Computed values

rev-vdW-DF2 run on Sb2SSe2, two-dimensional structure finished: EA = 5.05 eV
SCAN+rVV10 run on strontium cerium zirconium nitride Sr2CeZrN4 (#13), 2 + 2 superlattice (remark: doubtful: it includes the strain energy of another functional's geometry) finished: ΔE_f = -1.57 eV atom⁻¹
DFT-r2SCAN run on hafnium indium nitride HfInN2 (#123), 1 + 1 superlattice finished: atomic volume = 12.4 Å3/atom
SevenNet-l3i5 (machine-learned potential) run on Pt-Au-Ni-Ga compound PtAuNiGa (#123), 2 + 2 superlattice finished: B_0 = 158 GPa
DFT-HSE06 run on ordered AlGaSe1.5S0.5Te (#8), 1 + 1 superlattice finished: density = 4.205 g/cm³, mean nearest-neighbor separation = 2.408 Å, a-axis lattice constant = 12.78 Å, lattice constant b = 7.258 Å, unit-cell parameter c = 7.311 Å, cell angle beta (conventional cell) = 123.3 degrees
DFT-PBEsol run on Cs2AuCuTeSe (#12), 2 + 2 superlattice (remark: doubtful) finished: reciprocal of the direction-averaged inverse hole effective mass = 0.394 m₀
rSCAN run on barium palladium ruthenium silicide BaPdRuSi2 (#119) finished: ΔE_f = -0.69 eV atom⁻¹
DFT-HSE06 run on rubidium zirconium iodide Rb2ZrI6 (#225) (remark: doubtful) finished: reciprocal of the direction-averaged inverse hole effective mass = 0.926 m₀
DFT-PBEsol run on cubic perovskite BaZrO3 finished: atomic volume = 14.6 Å3/atom [measured: volume 14.73 Å³/atom (diffraction)]
DFT-PBEsol run on In2Ga2P2AsSb (C2), 3 + 3 superlattice finished: ΔE_f = -0.19 eV atom⁻¹
AFQMC run on rock salt KCl finished: B_0 = 21 GPa [measured: bulk modulus 17.5 GPa (295 K)]
BEEF-vdW run on Ti-Ag compound Ti3Ag (#223) finished: density of states N(E) averaged over approximately E_F ± 0.4 eV = 1.381 states/eV per atom
DFT-r2SCAN run on scandium aluminum oxide ScAlO3 (#221) finished: ΔE_f = -3.21 eV atom⁻¹
DFT-r2SCAN run on Al2SSe2 (#109) finished: ΔE_f = -1.05 eV atom⁻¹
r2SCAN+rVV10 run on molybdenum phosphide MoP (#194) finished: density of states N(E) averaged over approximately E_F ± 0.4 eV = 0.398 states/eV per atom
DFT-HSE06 run on barium iron ruthenium oxide Ba2FeRuO6 (#225) finished: density = 6.839 g/cm³, a-axis lattice constant = 8.002 Å, avg. distance from Ba to its 12 NNs = 2.829 Å